CsCl-type CsAu in Pm-3m, (110) surface, 12.4 Å film / HSE06@PBE / electron affinity 2.18 eV; vs measured: CsAu (Pm-3m): electron affinity 1.5 eV
wurtzite indium nitride, (101̄0) surface plane, 12.3 Å film / DFT-PBEsol / electron affinity 4.98 eV; vs measured: InN (P63mc): electron affinity 5.8 eV (approximate)
CdI2-type magnesium iodide in P3̄m1, #164, ultrathin sheet, 4 layers / PBE+D3(BJ) / electron affinity 2.75 eV
orthorhombic GeSi₅ in Imm2, #44, (100) surface plane, 7.8 Å film, hydrogen-capped / SCAN / electron affinity 3.46 eV
In3P2Sb in I-4m2, (100) surface, 8.6 Å film / DFT (LDA) / electron affinity 4.30 eV
rutile chromium dioxide in P4₂/mnm, #136, (001) surface plane, 5.8 Å film / DFT-r2SCAN / electron affinity 5.71 eV
TiSn₂S₃Se₃, ultrathin sheet / DFT-r2SCAN (remark: doubtful) / electron affinity 5.89 eV
rhombohedral indium monoselenide (InSe) in R3m, #160, ultrathin sheet, 3 layers / PBEsol+D3 / electron affinity 4.74 eV; vs measured: InSe (layered, R3m): electron affinity 4.45 eV (few layers)